Calculated properties

At the PBEsol level, Hf3Ir2CuInSb2 (space group Imm2) shows a compression modulus of 145 GPa.
According to r²SCAN, K2NiF4-type Ca2SiO4 (space group I4/mmm) has a compression modulus of 172 GPa. Experiment gives Ca2SiO4 (P21/c) a bulk modulus of 103 GPa (powder).
At the r²SCAN+rVV10 level, Cs7MgTe5F23 (space group P-1) shows a compression modulus of 21 GPa.
At the r²SCAN level, Ni2IrPt (space group R-3m) shows a compression modulus of 247 GPa.